cubic InPtMg (F-43m), (110) facet by DFT (r2SCAN) => workfunction 4.04 eV
hexagonal PbTe (P6$_{3}$/mmc) by r2SCAN+rVV10 => E$_{f}$ -0.32 eV/atom; vs measured: PbTe (Fm-3m): formation enthalpy -70.7 kJ/mol (298 K)
triclinic Al$_{16}$Zn$_{8}$Li$_{16}$Se$_{37}$S$_{2}$ (P1), gap: HSE06 by the Bethe-Salpeter equation (on r2SCAN's bands) => BSE-calculated electron–hole binding energy of the lowest-lying spin-singlet exciton 0.433 eV, energy of the first bright exciton relative to the lowest singlet exciton 0.000 meV, energy difference ΔE between the first non-dark singlet state and the lowest singlet state 0.000 meV, total oscillator strength of the first bright excitonic transition 0.61 per nm³, first bright exciton's oscillator strength in its most strongly absorbed polarisation 1.8 per nm³, energy of the lowest singlet exciton relative to the lowest triplet 680.1 meV
MnAl7F24 (P-1) by r2SCAN0 => ρ 3.36 g/cm³, energy relative to the most stable decomposition products 14 meV atom⁻¹
K2MgSnO4 (Pca21) by hybrid DFT (HSE06) => computed direct gap E$_{g}$^dir 4.42 eV, ρ 3.46 g/cm³, energy relative to the most stable decomposition products 32 meV atom⁻¹
monoclinic Zr$_{2}$ScC$_{3}$ (C2/m) by DFT (r2SCAN) => rigidity modulus 136 GPa, elastic modulus 335 GPa
rhombohedral Al$_{2}$Cd$_{2}$Hf$_{8}$N$_{5}$ (R3m) by DFT (r2SCAN) => bulk modulus 163 GPa
zinc-blende HgTe by r2SCAN+rVV10 => ρ 7.84 g/cm³, energy relative to the most stable decomposition products -157 meV atom⁻¹, cohesive energy 1.78 eV/atom, density of states at the Fermi level 0.00 per eV per atom; vs measured: density 8.17 g/cm³, cohesive energy 1.64 eV per atom
orthorhombic OsSc$_{2}$Si$_{2}$ (Pbam) by DFT (r2SCAN) => ρ 6.75 g/cm³, energy relative to the most stable decomposition products 21 meV atom⁻¹, cohesive energy 5.97 eV/atom, density of states at the Fermi level 0.39 per eV per atom
monoclinic Sc$_{3}$NCl$_{3}$ (P2$_{1}$/m) by a learned potential, on a structure that the potential relaxed and DFT didn't => V$_{MLIP}$ (MLIP-relaxed geometry, not DFT-relaxed) 17.38 Å³/atom, MLFF formation energy E$_{form}$ of the MLFF-optimised structure without DFT re-optimisation -1.969 eV/atom, MLIP energy above competing phases (MLIP-relaxed structure, no DFT relaxation) 96 meV atom⁻¹
hexagonal V$_{2}$Ta$_{3}$Si$_{3}$C (P6$_{3}$/mcm) by DFT (r2SCAN) => rigidity modulus 144 GPa, elastic modulus 356 GPa
trigonal MgSi$_{4}$C$_{4}$O (P3m1) by DFT (PBEsol) => rigidity modulus 164 GPa, elastic modulus 386 GPa
orthorhombic Be$_{3}$TeSe$_{2}$ (Cmc2$_{1}$) by a search for surface states (r2SCAN+rVV10) (remark: may differ on a face or cut of like energy) => computed total in-gap energy width of surface states 0.24 eV, computed extent of occupied surface states into the band gap 0.00 eV, computed energy depth to which empty surface states extend into the bandgap 0.24 eV
cubic Pd$_{3}$CaO$_{4}$ (Pm-3n) by DFT (r2SCAN) => cell volume per atom 11.9 Å³/atom; vs measured: volume 11.86 Å³/atom (diffraction)
tetragonal Al$_{6}$Rh$_{8}$CsTe$_{2}$ (P4/mmm) by DFT (r2SCAN) => ρ 7.62 g/cm³, energy relative to the most stable decomposition products 5 meV atom⁻¹, cohesive energy 5.13 eV/atom, density of states at the Fermi level 0.35 per eV per atom
UNi5 (F-43m) by DFT (r2SCAN) => bulk modulus 189 GPa